First-principles data

CaNi2V2O8 [R-3]; PBE+U; net magnetic moment μ 0.00 μ_B/atom
CoCu [Cmmm]; r²SCAN; net magnetic moment μ 0.88 μ_B/atom
VMn2Sr2F12 [P-1]; PBE+U; net magnetic moment μ 0.65 μ_B/atom
Au3Co3Ru2 [P4mm]; RPBE; net magnetic moment μ 0.99 μ_B/atom
TiRb3F6 [I4/mmm]; GGA-PBE; net magnetic moment μ 0.10 μ_B/atom
Ga3TiO6 [R3]; vdW-DF-cx; net magnetic moment μ 0.09 μ_B/atom
C15 ZrFe2 [Fd-3m]; GGA-PBEsol; net magnetic moment μ 0.97 μ_B/atom; vs experiment: saturation moment per atom 1.153 μB (single crystal, 4.2 K, saturation magnetization)
Ca7MnPt2O12 [R32]; PBE+U; net magnetic moment μ 0.23 μ_B/atom
CrPCl [P3m1], using the CrAsCl cell parameters; r2SCAN+rVV10; net magnetic moment μ 0.67 μ_B/atom
NiFe [Pm-3m]; GGA-PBEsol; net magnetic moment μ 1.68 μ_B/atom; vs experiment: Fe0.5Ni0.5 (alloy, Fm-3m): saturation moment per atom 1.65 μB (magnetisation)
NbV2TiO8 [Pmmm], -0.8% uniaxial deformation along [100]; LDA; net magnetic moment μ 0.22 μ_B/atom
ReMnO3F2 [Cmcm]; r²SCAN; net magnetic moment μ 0.00 μ_B/atom
Co6WTa [P-6m2], ferromagnetic configuration; MS2; net magnetic moment μ 0.36 μ_B/atom
Ni8Cr12V3B6 [Fm-3m]; GGA-PBE; net magnetic moment μ 0.00 μ_B/atom
Co2RhIr [Cm], +1% uniaxial deformation along [010]; TPSS; net magnetic moment μ 0.72 μ_B/atom
Ni3LaB4O12 [R32]; LDA; net magnetic moment μ 0.15 μ_B/atom
Fe5W3 [Im-3m], on the lattice of Mo5W3; WC; net magnetic moment μ 1.29 μ_B/atom
dimanganese diphosphate [P21/c]; r²SCAN (remark: not the ground state); net magnetic moment μ 0.91 μ_B/atom
PbFe3 [Fm-3m]; r²SCAN; net magnetic moment μ 1.91 μ_B/atom
spinel copper(II) gallate [Fd-3m]; LDA (remark: not the ground state); net magnetic moment μ 0.00 μ_B/atom
Ni4CaRbAs4 [P4/mmm]; GGA-PBE; net magnetic moment μ 0.00 μ_B/atom
FePt3 [P4/mmm], -1.6% uniaxial strain along [001]; GGA-PBEsol; net magnetic moment μ 0.00 μ_B/atom; vs experiment: unstrained Fe0.25Pt0.75 (alloy, Fm-3m): saturation moment per atom 0.94 μB (4.2 K, magnetization)
AlMnSc2O6 [P4/mmm], pressure: 8 GPa; HSE; net magnetic moment μ 0.33 μ_B/atom
Co3Li4OF8 [Cm], +2% (100) biaxial strain; r2SCAN+rVV10; net magnetic moment μ 0.56 μ_B/atom